Simulation summary

When Pt$_{2}$SrY (Amm2) is calculated with HSE06, the calculated bandgap is 0.00 eV.
We ran r2SCAN on N$_{6}$TiZn$_{3}$Zr$_{2}$ (C2/m) and found that its mean atomic volume is 11.2 Å³/atom.
We ran r2SCAN on Al$_{5}$GaP$_{6}$ (P$\bar{4}$m2) (remark: without LO-TO splitting) and found that its maximum zone-center phonon frequency (no LO-TO splitting) is 491 1/cm.
When Ac$_{4}$N$_{2}$O$_{3}$ (C2/m) is calculated with r2SCAN, the ΔE$_{f}$ is -2.47 eV per atom.
When Ba$_{2}$S$_{2}$Se$_{2}$Zr (I4/mmm) is calculated with PBEsol (remark: doubtful: the gap is so narrow that the bands may be inverted), the electron band mass is 0.23 mₑ.
When Cs$_{2}$H$_{4}$Pd (P4$_{2}$/mnm) (+2.4% [001] uniaxial strain) is calculated with PBEsol (remark: without LO-TO splitting), the maximum zone-center phonon frequency (no LO-TO splitting) is 1866 1/cm.
We ran r²SCANh on AgCuZnGeSe4 (I-4) and found that its calculated bandgap is 0.93 eV.
When TaPt (P4/mmm) is calculated with PBEsol, the mean atomic volume is 15.9 Å³/atom.
We ran LDA on MgNScY$_{2}$ (P4/mmm) and found that its mean density of states in a window of roughly ±0.2 eV centred on E$_{F}$ is 0.750 states/eV per atom.
We ran SCAN+rVV10 on CdHgO2 (P63/mmc) and found that its ΔE$_{f}$ is -0.86 eV per atom.
When HfPdRhSn (F$\bar{4}$3m) is calculated with HSE06, the ΔE$_{f}$ is -0.91 eV per atom.
We ran HSE06 on Mo$_{3}$Ta$_{4}$ (P6/mmm) (remark: without LO-TO splitting) and found that its maximum zone-center phonon frequency (no LO-TO splitting) is 316 1/cm.
When HP1-S$_{2}$Si (P2$_{1}$/c) (8 GPa) is calculated with HSE06+D3, the calculated direct band gap is 3.167 eV.
When Ga3P2Sb (Cm) is calculated with r²SCAN+SOC, the calculated direct band gap is 0.225 eV. When Ga3P2Sb (alloy, F-43m) is measured, the band gap is 1.65 eV (film).
When Mg$_{4}$S$_{3}$Te$_{3}$Zn$_{2}$ (P1) is calculated with LDA (remark: doubtful: it includes the strain energy of another functional's geometry), the ΔE$_{f}$ is -0.96 eV per atom.
We ran r2SCAN on CoIrTa (P6$_{3}$/mmc) and found that its mean density of states in a window of roughly ±0.2 eV centred on E$_{F}$ is 0.693 states/eV per atom, its G$_{H}$ is 137.0 GPa, its Hill-averaged Young's modulus is 356.8 GPa, its elastic stiffness coefficient c$_{11}$ is 514.3 GPa, its elastic stiffness coefficient c$_{12}$ is 245.3 GPa and its elastic stiffness coefficient c$_{13}$ is 156.1 GPa.
We ran PBEsol on Al$_{2}$As$_{2}$GaInSb$_{2}$ (Pm) (-1.5% (010) biaxial strain) and found that its lowest zone-centre optic mode frequency (negative when imaginary) is 34.69 1/cm.
When BrCl$_{3}$Na$_{4}$ (Pm$\bar{3}$m) is calculated with vdW-DF-cx, the mean atomic volume is 23.9 Å³/atom.
When CV$_{2}$ (P$\bar{3}$m1) (+2.4% strain along the [11$\bar{2}$0] axis, no transverse cell relaxation) is calculated with GFN1-xTB (tight binding), the lowest zone-centre optic mode frequency (negative when imaginary) is 143.7 1/cm.
We ran PBEsol on SrMoF6 (I4/m) (+2% uniaxial strain along [110]) and found that its mean density of states in a window of roughly ±0.2 eV centred on E$_{F}$ is 0.966 states/eV per atom, its spin polarization ratio near the Fermi energy is 100 % and its largest single-site spin moment (m$_{max}$) is 1.236 Bohr magnetons.
When B$_{2}$Ga$_{2}$In$_{3}$P$_{7}$ (R3m) is calculated with PBEsol, the ΔE$_{f}$ is -0.02 eV per atom.
We ran HSE06 on Al$_{3}$Ga$_{2}$InN$_{6}$ (Cm) (-1.5% (001) biaxial strain) and found that its calculated direct band gap is 3.845 eV.
We ran r2SCAN on PbBi2HfO6 (R3) and found that its calculated density is 9.494 g cm⁻³, its avg. NN distance r$_{NN}$ is 2.178 Å, its length of lattice vector a is 6.045 Å, its lattice parameter c is 14.92 Å and its average of the 3 shortest interatomic distances from the Hf site is 2.046 Å.
We ran PBEsol on BeCd$_{4}$SeTe$_{4}$ (R3m) and found that its direction-averaged hole mass m$_{h}$ (harmonic mean) is 0.196 mₑ.
We ran HISS on NbMo2 (Cmcm) and found that its calculated bandgap is 0.00 eV.
When BaSr3Al8 (P3m1) is calculated with PBEsol, the elastic stiffness coefficient c$_{33}$ is 81.42 GPa, the elastic stiffness coefficient c$_{44}$ is 29.91 GPa, the Poisson's ratio ν$_{H}$ in the Hill approximation is 0.220, the polycrystalline longitudinal sound velocity is 5.112 km/s, the S-wave velocity of the polycrystalline material is 3.065 km/s and the θ$_{D}$ from the mean sound velocity is 352.3 K.
When Ag$_{2}$Ga$_{2}$S$_{3}$Te (C2) is calculated with MS2, the calculated direct band gap is 1.134 eV.
When AgAuO2 (Cmcm) is calculated with PBEsol (remark: doubtful: it relaxed to a cell whose proportions differ from the given one's by over 8%), the mean atomic volume is 14.8 Å³/atom.
We ran PBEsol on GaHfZn (Imma) (at the lattice parameters of HfGaAl) and found that its electrical resistivity at 300 K is 27.3 μΩ cm.
We ran HSE06 on Ge$_{8}$Mg$_{3}$Zn (R$\bar{3}$m) and found that its ΔE$_{f}$ is 0.05 eV per atom.
We ran rev-vdW-DF2 on Nb2TiSnS8 (P-1) and found that its ΔE$_{f}$ is -1.02 eV per atom.
When KO3 (P21) is calculated with HSE06 (remark: doubtful: differences from other cells or methods may come from unequal k-meshes, smearings or other settings), the lowest zone-centre optic mode frequency (negative when imaginary) is -488.7 1/cm.